Simulation summary

Q: What does DFT (PBEsol) give for cubic TiS2 (Fd-3m) (shear strain of +4.5% between the [110] and [001] directions) (remark: without LO-TO splitting)?
A: The maximum zone-center phonon frequency (no LO-TO splitting) is 384 1/cm.

Q: What does DFT (PBEsol) give for Hf2RuRh (Fm-3m) (remark: without LO-TO splitting)?
A: The maximum zone-center phonon frequency (no LO-TO splitting) is 169 1/cm.

Q: What does MACE-MPA-0 (machine-learned potential) give for Sr2Li2SiGe (P4mm) (remark: without LO-TO splitting)?
A: The maximum zone-center phonon frequency (no LO-TO splitting) is 344 1/cm.

Q: What does HSE06 hybrid DFT give for Nb2Cr3Mo (R-3m) (+1% (0001) biaxial strain, out-of-plane dimension fixed) (remark: without LO-TO splitting)?
A: The maximum zone-center phonon frequency (no LO-TO splitting) is 383 1/cm.

Q: What does PET-MAD-S 1.6+D3(BJ) (machine-learned potential) give for KNa3TiS4 (P-43m) (remark: without LO-TO splitting)?
A: The maximum zone-center phonon frequency (no LO-TO splitting) is 414 1/cm.

Q: What does DFT (PBEsol) give for Hf3TiC2N2 (P4mm) (remark: without LO-TO splitting)?
A: The maximum zone-center phonon frequency (no LO-TO splitting) is 633 1/cm.

Task: estimate the DFT (PBEsol) result for ZnGeP2 (P-4m2) (under biaxial strain of +2% in the (001) plane) (remark: without LO-TO splitting).
Answer: maximum zone-center phonon frequency (no LO-TO splitting) 364 1/cm
Experimentally, unstrained ZnGeP2 (I-42d) has a highest zone-centre phonon of 399 cm⁻¹ (optical phonon spectroscopy).

Q: What does r2SCAN meta-GGA give for SnSi3Ge6 (Cm) (under an applied pressure of 8 GPa) (remark: without LO-TO splitting)?
A: The maximum zone-center phonon frequency (no LO-TO splitting) is 444 1/cm.

Task: estimate the r2SCAN meta-GGA result for GeSn3Te3Se (Amm2) (remark: without LO-TO splitting).
Answer: maximum zone-center phonon frequency (no LO-TO splitting) 165 1/cm

Task: estimate the MACE-MPA-0 (machine-learned potential) result for Ca5VO6 (C2/m) (+1% uniaxial deformation along [010]) (remark: not the ground state; without LO-TO splitting).
Answer: maximum zone-center phonon frequency (no LO-TO splitting) 432 1/cm

Task: estimate the DFT (PBEsol) result for A15 Ti3Hg (remark: without LO-TO splitting).
Answer: maximum zone-center phonon frequency (no LO-TO splitting) 325 1/cm

Task: estimate the r2SCAN meta-GGA result for GeSi3 (R3m) (remark: without LO-TO splitting).
Answer: maximum zone-center phonon frequency (no LO-TO splitting) 500 1/cm
In experiments on Si0.75Ge0.25 (diamond-type random alloy, Fd-3m), the highest zone-centre phonon is 502 cm⁻¹ (film, 300 K, Raman scattering).

Task: estimate the r2SCAN meta-GGA result for Cr6AlSi (P4/mmm) (remark: doubtful; without LO-TO splitting).
Answer: maximum zone-center phonon frequency (no LO-TO splitting) 392 1/cm

Q: What does r2SCAN meta-GGA give for SnSi3 (Pmmn) (-1.5% biaxial strain in the (010) plane) (remark: without LO-TO splitting)?
A: The maximum zone-center phonon frequency (no LO-TO splitting) is 504 1/cm.

Task: estimate the BEEF-vdW result for Y2CBr2 (R-3m) (remark: without LO-TO splitting).
Answer: maximum zone-center phonon frequency (no LO-TO splitting) 492 1/cm

Q: What does r2SCAN meta-GGA give for ZnCd3SSe2Te (Cm) (remark: without LO-TO splitting)?
A: The maximum zone-center phonon frequency (no LO-TO splitting) is 265 1/cm.